At the PBEsol level, vacancy-ordered double perovskite Cs2SnCl6 (space group Fm-3m) shows a B0 of 11 GPa.
At the MACE-MPA-0 (machine-learned potential) level, V2Ti2CN (space group Pm, no. 6) shows a B0 of 236 GPa.
According to MACE-MPA-0 (machine-learned potential), ordered AlP0.25Sb0.5As0.25 (space group Pm, no. 6) has a B0 of 66 GPa.
According to SevenNet-l3i5 (machine-learned potential), willemite-II trisilicon tetranitride has a B0 of 251 GPa. Experiment gives Si3N4 (P63/m) a bulk modulus of 270 GPa (equation of state).
At the PET-OMAD-S (machine-learned potential) level, fcc iridium shows a B0 of 386 GPa. Experimentally, it has a bulk modulus of 355 GPa (fcc, 300 K).
According to PBE+D3(BJ), ordered InSe0.5S0.5 (space group P-6m2, no. 187) has a B0 of 28 GPa.
According to MACE-MPA-0 (machine-learned potential), LaYAl2O6 (space group Fm-3m, no. 225) has a B0 of 197 GPa.
At the SevenNet-l3i5 (machine-learned potential) level, CsBiZr2O6 (space group P4/mmm, no. 123) shows a B0 of 145 GPa.
According to PBEsol, zinc-blende gallium(III) antimonide (same cell size and shape as GaBi) has a B0 of 30 GPa. When unstrained GaSb (F-43m) is measured, the bulk modulus is 57 GPa.
According to LAK, bcc Fe (space group Im-3m) (remark: doubtful) has a B0 of 153 GPa. In the lab, Fe (Im-3m) shows a bulk modulus of 170 GPa (α).
At the MACE-MPA-0 (machine-learned potential) level, ordered Hf0.5Zr0.5N (space group C2/m, no. 12) shows a B0 of 263 GPa.
According to PBEsol, L12 AuPd3 (space group Pm-3m, no. 221) has a B0 of 198 GPa.
According to GFN1-xTB (tight binding), ordered In0.1Ga0.1Al0.8P (space group Cm, no. 8) has a B0 of 69 GPa.
At the PET-OMAD-S+D3(BJ) (machine-learned potential) level, ordered GaP0.4As0.4Sb0.2 (space group Cm, no. 8) shows a B0 of 71 GPa.
At the GFN1-xTB (tight binding) level, Ge3C5 (space group P-43m, no. 215) shows a B0 of 215 GPa.
At the PBEsol level, niobium metal (Nb) (space group Im-3m, no. 229) shows a B0 of 184 GPa. Experiment gives Nb (Im-3m) a bulk modulus of 170 GPa (bcc).
At the PET-OMat-S (machine-learned potential) level, ordered In1.5Ga1.5N2As (space group Cm, no. 8) shows a B0 of 84 GPa.
According to LDA, rock-salt HfN (space group Fm-3m) has a B0 of 310 GPa. Experimentally, it has a bulk modulus of 260 GPa.
At the PET-OMat-S (machine-learned potential) level, Fe3GaBi (space group R-3m, no. 166) shows a B0 of 87 GPa.
According to PBEsol, In3As2P (space group P3m1, no. 156) has a B0 of 59 GPa.
According to MACE-MPA-0 (machine-learned potential), MgZnSc4O8 (space group F-43m) has a B0 of 149 GPa.
According to SevenNet-l3i5 (machine-learned potential), nickel (Ni) (space group Fm-3m, no. 225) has a B0 of 216 GPa. In experiments on Ni (Fm-3m), the bulk modulus is 177 GPa (298 K).
According to PET-OMat-S (machine-learned potential), WCrB8 (space group C2/m, no. 12) has a B0 of 263 GPa.
At the PBE level, TiGeO4 (space group Cmmm, no. 65) (same cell size and shape as SnGeO4) shows a B0 of 125 GPa.
At the MACE-MPA-0 (machine-learned potential) level, Zn5MnSe2Te4 (space group Cm, no. 8) shows a B0 of 47 GPa.
At the PET-OMat-S (machine-learned potential) level, cubic SrTiO3 (space group Pm-3m) shows a B0 of 169 GPa. When it is measured, the bulk modulus is 176 GPa.
According to spline MEAM (force field), elemental silicon (Si) (space group C2/m, no. 12) has a B0 of 98 GPa. Experimentally, Si (diamond, Fd-3m) has a bulk modulus of 97.7 GPa (0 K).
According to Stillinger-Weber (force field), ordered Cd0.2Hg0.8S (space group Imm2, no. 44) has a B0 of 67 GPa.
According to PBE, ordered In0.5Al0.5Sb (space group R3m, no. 160) has a B0 of 42 GPa.
At the PBEsol level, dhcp aluminium (space group P63/mmc, no. 194) shows a B0 of 82 GPa. In the lab, Al (Fm-3m) shows a bulk modulus of 72 GPa (298 K).
According to SevenNet-l3i5 (machine-learned potential), NbZrC (space group P3m1, no. 156) has a B0 of 150 GPa.
At the MACE-MPA-0 (machine-learned potential) level, Heusler TaRu2Al (space group Fm-3m, no. 225) (same cell size and shape as MoRu2Al) shows a B0 of 351 GPa.